r²SCAN gives Co2NiAl2 in No. 160 a density of states within about 0.2 eV of the Fermi energy of 0.797 states/eV per atom, a spin polarisation of the electronic states near the Fermi level of -55.69 % and a largest single-site spin moment (m_max) of 1.538 μB.

HSE gives BaSrPdAg in Amm2 a polycrystalline shear wave velocity of 1.581 km/s and a Debye temperature from elastic constants of 164.9 K.

MACE-MPA-0 (machine-learned potential) predicts that La2MnCoSi6 in No. 38 has a volume per atom of 17.3 A^3/atom.

MACE-MPA-0 (machine-learned potential) predicts that LaZrPd2Sb2 in No. 164 has a volume per atom of 22.7 A^3/atom.

SevenNet-0 (machine-learned potential) predicts that Hf2Zr2O in No. 123 has an elastic stiffness constant C44 of 57.37 GPa, a VRH Poisson's ratio of 0.338, a longitudinal wave velocity of the polycrystalline aggregate of 4.787 km/s, a polycrystalline shear wave velocity of 2.368 km/s and a Debye temperature from elastic constants of 300.2 K.

HSEsol gives Sr2H2BrI in P4mm a calculated direct band gap of 4.330 eV and a hole conductivity effective mass (directional harmonic mean) of 0.613 m_0.

PET-OMat-S (machine-learned potential) predicts that Rb2KTeH in No. 123 has a volume per atom of 34.8 A^3/atom.

GGA-PBEsol gives Cu3Sn in No. 194 (+1.5% shear, axes [1-100] and [11-20]) an E_strained − E_unstrained of 0.139 meV per atom and a shear stress τ of 0.277 GPa.

BLYP gives NbAu3 in No. 194 (in the unit cell of NbPd3) a density of states within about 0.2 eV of the Fermi energy of 1.121 states/eV per atom.

r²SCAN predicts that SrCaAuSb in No. 216 (-0.75% uniaxial deformation along [100]) has an E_strained − E_unstrained of 0.250 meV per atom and a σ (uniaxial, tension positive) of -0.375 GPa.

DFT-LDA predicts that PNSe in No. 145 has a formation energy of -0.11 eV atom⁻¹.

OFR2 gives LuGaB2O6 in No. 148 a hole conductivity effective mass (directional harmonic mean) of 1.798 m_0.

HSE gives Cs2CaH2F2 in No. 139 (at 1 GPa) a calculated bandgap of 4.57 eV.

SevenNet-l3i5 (machine-learned potential) gives Ge4SSeTe2 in No. 160 (at 3 GPa) (remark: without LO-TO splitting) a highest Γ-point phonon frequency of 236 1/cm.

GGA-PBEsol predicts that BAl2N3 in No. 44 has a volume per atom of 8.8 A^3/atom.

r²SCAN+SOC predicts that wolframite InTaO4 in P2/c (-0.5% uniaxial strain along [010]) has a volume per atom of 12.1 A^3/atom. In experiments on unstrained InTaO4 (P2/c), the volume is 11.98 Å³/atom (diffraction).

SevenNet-l3i5 (machine-learned potential) gives Ga4AlP2As3 in No. 160 (remark: without LO-TO splitting) a highest Γ-point phonon frequency of 382 1/cm.

PET-OMat-S (machine-learned potential) predicts that La4N2S2Se in No. 12 has a Hill shear modulus of 29.80 GPa, an E_Hill of 76.55 GPa, a VRH Poisson's ratio of 0.284, a longitudinal wave velocity of the polycrystalline aggregate of 4.378 km/s, a polycrystalline shear wave velocity of 2.403 km/s and a Debye temperature from elastic constants of 269.3 K.

GGA-PBEsol gives CdSiN2 in I-42d a formation energy of -0.66 eV atom⁻¹.

r²SCAN predicts that Hf3TaN in No. 221 has a volume per atom of 17.5 A^3/atom.

GGA-PBEsol predicts that Rb3MoO3F3 in No. 146 has a compression modulus of 32 GPa.

HISS gives ZnLaNi2As2 in No. 164 a volume per atom of 16.6 A^3/atom.

HISS gives Sr2Ru4Si3Ge in Amm2 a calculated bandgap of 0.00 eV.

r²SCAN-L predicts that ZrInZn2 in No. 123 (remark: doubtful) has a mean magnitude of the group velocity on the Fermi surface of 6.020 10⁵ m/s.

DFT-LDA gives CsSrIrH6 in No. 216 an average high-frequency dielectric constant of 3.708, a static refractive index n(0) averaged over directions of 1.926 and a double refraction (ne − no) of 0.000.

GGA-PBEsol gives HgZn2SeTe2 in No. 44 a volume per atom of 28.1 A^3/atom.

r²SCAN predicts that SrGeF6 in No. 225 has an a-axis lattice constant of 8.411 Å, a D_calc of 3.062 g/cm3 and a mean nearest-neighbour distance of 1.875 Å.

HSE gives Ti2CN in No. 36 (remark: doubtful: it includes the strain energy of another functional's geometry) a formation energy of -0.86 eV atom⁻¹.

r²SCAN gives MgCd2Hg2Se5 in No. 119 an a-axis lattice constant of 4.332 Å, a unit-cell edge length c of 30.46 Å, a D_calc of 6.070 g/cm3 and a mean nearest-neighbour distance of 2.638 Å.

GGA-PBEsol gives YSi2 in No. 191 a volume per atom of 18.6 A^3/atom. In experiments on it, the volume is 17.71 Å³/atom (diffraction).

r²SCAN predicts that W2Al in No. 164 has a volume per atom of 15.5 A^3/atom.

r²SCAN gives Al4P3Sb in R3m (+2.4% uniaxial strain along [0001]) (remark: without LO-TO splitting) a highest Γ-point phonon frequency of 444 1/cm.